First-principles data

1. InAl2P2As (P3m1), (11-20) surface, 8.0 Å film: DFT (PBEsol) calculated minimum vertical band gap 1.456 eV
2. tetragonal ordered Mg0.5Cd0.5Se (I-42d, tetragonal), (110) face, 6.4 Å thick layer: PBE0@PBE calculated minimum vertical band gap 3.652 eV
3. trigonal ordered CdSe0.5Te0.5 (P3m1, trigonal), (11-20) face, 6.8 Å thick layer: GLLB-SC calculated minimum vertical band gap 2.933 eV
4. MgCdTe2 (R3m), (11-20) surface, 11.4 Å film: PBEsol+D3(BJ) calculated minimum vertical band gap 1.715 eV
5. orthorhombic Bi2Se3 (Pnma, orthorhombic): HSE06 hybrid DFT calculated minimum vertical band gap 1.436 eV; vs measured: Bi2Se3 (rhombohedral alpha, R-3m): band gap 0.35 eV
6. orthorhombic Sn3ZnO4 (Pmm2, orthorhombic): PBE+D3(BJ) calculated minimum vertical band gap 1.778 eV
7. delafossite AgInO2, (11-20) face, 4.9 Å thick layer: LAK calculated minimum vertical band gap 0.958 eV; vs measured: bulk AgInO2 (3-layer polytype, R-3m): smallest direct gap 3.0 eV (powder, diffuse reflectance)
8. diamond cubic Si, (001) face, 10.9 Å thick hydrogen-passivated film: HSE06@PBE calculated minimum vertical band gap 1.837 eV; vs measured: bulk Si (Fd-3m): smallest direct gap 3.48 eV